DFT results

- half-Heusler HfPtGe: DFT-LDA volume per atom 18.6 Å3/atom
- α-Sn (Fd-3m), at 1.5 GPa: PBE+D3(BJ) volume per atom 34.6 Å3/atom; vs measured: Sn (Fd-3m) at ambient pressure: volume = 34.19 Å³/atom (diffraction)
- rock-salt TiC (Fm-3m): DFT (PBEsol) volume per atom 9.9 Å3/atom; vs measured: volume = 10.13 Å³/atom (diffraction)
- zinc-blende GaAs (F-43m): DFT (PBE) volume per atom 24.0 Å3/atom; vs measured: volume = 22.59 Å³/atom (diffraction)